Calculated properties

With r2SCAN+rVV10, we obtain for a (100) slab of InGaS$_{3}$ (C2/m) (t$_{film}$ = 8.0 Å) a calculated E$_{g}$ of 1.95 eV. When bulk InGaS3 (P61) is measured, the band gap is 2.73 eV (imaging spectroscopic ellipsometry).
Calculations on CaS (R-3m) (under +1.2% of biaxial strain in the (111) plane) with GGA-PBE yield a calculated maximum bandgap in the neighbourhood of the Fermi energy of 2.350 eV and a calculated E$_{gap}$ (HOMO-LUMO) of 2.350 eV. When unstrained CaS (NaCl type, Fm-3m) is measured, the band gap is 4.43 eV (single crystal, 2 K, indirect, X conduction band to Γ valence band).
With GGA-PBEsol, we obtain for a (10-10) slab of Cu$_{2}$InAlO$_{4}$ (P-3m1) (t$_{film}$ = 10.6 Å) an ionization energy of 4.94 eV.
Calculations on LuSc$_{3}$S$_{4}$ (Pm-3m) with GGA-PBEsol yield a calculated E$_{g}$ of 0.00 eV.
With GGA-PBEsol, we obtain for a neutral O vacancy defect (Vac$_{\mathrm{O}}$) (next to 2 Ti) in tetragonal BaTiO$_{3}$ (P4mm) (30-atom supercell) (remark: doubtful: the moment doesn't fit the electron count, so bands are partly filled on this k-mesh) a net spin magnetisation per cell of 1.04 μB and a maximum atom-resolved spin moment of 0.177 μB.
Calculations on neutral interstitial Cl (Cl$_{\mathrm{i}}$) in CsICl$_{2}$ (R-3m) (32-atom supercell) with LDA yield a maximum host-atom displacement Δr$_{max}$ of 0.938 Å.
Calculations on a (100) slab of RuCoSi$_{2}$ (P2$_{1}$) (t$_{film}$ = 4.6 Å) with GGA-PBEsol yield a density of states within about 0.2 eV of the Fermi energy of 0.936 states/eV per atom.
With GGA-PBE, we obtain for a film with its surfaces parallel to the (001) planes of TiC (approx. thickness 13 Å, Zr instead of the outermost Ti) a density of states within about 0.2 eV of the Fermi energy of 0.196 states/eV per atom.